How well do first-principles methods describe ThOSe (P4/nmm)?

Density: calculated: HSE 9.54 g/cm³; r²SCAN+D4 9.5 g/cm³; optB86b-vdW 9.51 g/cm³; GGA-PBE 9.37 g/cm³; HSE06+D3 9.88 g/cm³; r²SCAN+rVV10 9.52 g/cm³; r²SCAN 9.42 g/cm³; GGA-PBEsol 9.711 g/cm³ | measured: 9.49 g/cm³ (PbFCl type, X-ray density, X-ray diffraction); 9.61 g/cm³ (PbFCl type, directly measured density)
Band gap: calculated: DD-r²SCANH with spin-orbit coupling, on the r²SCAN structure 1.72 eV; LDA 0.54 eV; r²SCAN+D3(BJ) 1.23 eV; HSE 1.57 eV; optB86b-vdW 0.77 eV; rVV10 0.89 eV; GGA-PBEsol 0.58 eV; PBE0 2.15 eV; r²SCAN+rVV10, corrected for spin-orbit coupling 0.96 eV; r²SCAN+rVV10 1.16 eV; GGA-PBE 0.79 eV; DD-r²SCANH with spin-orbit coupling 1.50 eV; r²SCAN 1.23 eV; revPBE 0.87 eV | measured: 1.65 eV (single crystal, single-crystal optical absorption)
Volume: calculated: GGA-PBEsol 18.6 Å³/atom; HSEsol 18.54 Å³/atom; LDA 18.25 Å³/atom; vdW-DF3-opt2 18.99 Å³/atom; r²SCAN 19.22 Å³/atom; SevenNet-l3i5 (machine-learned potential) 19.35 Å³/atom; RPBE 19.72 Å³/atom; BEEF-vdW 19.6 Å³/atom; HSE 18.97 Å³/atom; B3LYP 19.8 Å³/atom; MS2 18.81 Å³/atom; PBE0 18.98 Å³/atom; LAK 19.95 Å³/atom; GGA-PBE 19.31 Å³/atom | measured: 18.88 Å³/atom (100 K, diffraction); 19.10 Å³/atom (diffraction)